First-principles data

| Formula | Symmetry | Case | Method | Remark | Result | observed |
|---|---|---|---|---|---|---|
| ordered Mg₀.₂₅Zn₀.₇₅O | R3m, No. 160 | - | LDA | - | average volume per atom 11.6 Å³/atom | - |
| HgZn3S3Se | P3m1 | - | PBEsol | doubtful | εs 11.6 | - |
| BaTeSe₂ | P4mm, No. 99 | (001)-plane biaxial strain: +1% | r2SCAN | doubtful: the k-points may have missed a band edge, or a crossing of bands | N(E) within ~0.2 eV of EF 0.028 states/eV per atom | - |
| Mn₃LiS₄F₂ | P3̄m1, No. 164 | uniaxially strained by +1% along [112̄0] | LDA | - | net magnetic moment μ 1.19 μB/atom | - |
| wurtzite MgSe | P63mc | +2.25% uniaxial strain along [1-100] | PBEsol on HSE06 bands + spin-orbit coupling | - | electron mobility averaged over all directions at 300 K 287.7 cm²/(V s); electron mobility along the stress direction at 300 K 303.9 cm²/(V s); average electron mobility perpendicular to the stress at 300 K 279.6 cm²/(V s); directionally averaged hole mobility at 300 K 23.35 cm²/(V s); longitudinal hole mobility μh (along the stress, T = 300 K) 11.54 cm²/(V s); average hole mobility perpendicular to the stress at 300 K 29.25 cm²/(V s) | - |
| Cs2AlCl5 | P4/mmm | - | HSE06 | - | calculated bandgap 5.29 eV | - |
| HfZrPtSe6 | P3m1 | - | HSEsol | - | calculated bandgap 0.51 eV | - |
| Lu2Si2O7 | C2/m | - | r2SCAN | - | Lu-site bond length averaged over the 6 nearest neighbours 2.225 angstrom | - |
| Ca₃Al₂GaSi₂NbO₁₄ | C2, No. 5 | - | SevenNet-l3i5 (machine-learned potential) | - | speed of sound (shear waves, polycrystal) 3.264 km s⁻¹; Debye temperature ΘD from the average sound velocity 469.9 K | - |
| KGeO6I | P312 | -1.2% uniaxial strain along [1-100] | PBEsol0 | - | calculated bandgap 5.76 eV | - |
| Ru2Ni | I4/mmm | - | HISS | - | average volume per atom 12.3 Å³/atom | - |
| ZnAu₂GeS₃Te | Cm, No. 8 | - | PBEsol | - | N(E) within ~0.2 eV of EF 0.110 states/eV per atom | - |
| TiHfN₂O | I4mm, No. 107 | - | AM05 | - | average volume per atom 15.5 Å³/atom | - |
| PbSn₂Si | P6̄m2, No. 187 | uniaxially strained by -3% along [0001] | HSE06 | doubtful | N(E) within ~0.2 eV of EF 0.114 states/eV per atom | - |
| ordered Cs₀.₂₅K₀.₂₅Rb₀.₅LiTe | I4mm, No. 107 | (001)-plane biaxial strain: -0.75% | DD-PBE0 | - | calculated bandgap 3.67 eV | - |
| ordered Y₂As₀.₅Sb₀.₅Bi | P2/m, No. 10 | - | PET-MAD-S 1.6 (machine-learned potential) | - | average volume per atom 29.3 Å³/atom | - |
| NbNaCs₂Se₄ | I4̄2m, No. 121 | - | r2SCANh | - | calculated direct band gap 2.677 eV | - |
| PdSrBaSi | R3m, No. 160 | - | HSE06 | doubtful | average Fermi velocity 3.460 10⁵ m/s | - |
| CsRb3HFBr2 | Pm | - | r2SCAN | - | orientationally averaged electronic relative permittivity εr,∞ 2.468; direction-averaged n(0) 1.571 | - |
| ScSb (scandium monoantimonide) | P6₃/mmc, No. 194 | pressure: 1 GPa | HSE06 | - | calculated bandgap 0.00 eV | - |
| ordered W₀.₅Mo₀.₅Pt | Pmmm, No. 47 | - | LAK | - | ΔEf -0.18 eV/atom | - |
| ZnBa₂O₃ | Immm, No. 71 | - | r2SCAN | - | average volume per atom 17.6 Å³/atom | ZnBa2O3 (C2/c): volume 17.36 Å³/atom (diffraction) |
| Ag₂ScY | Fm3̄m, No. 225 | - | PBEsol | - | ΔEf -0.31 eV/atom | - |
| Ga2Al3Sb5 | Cm | - | r2SCAN | without LO-TO splitting | highest optical phonon frequency at Γ 322 cm^-1 | - |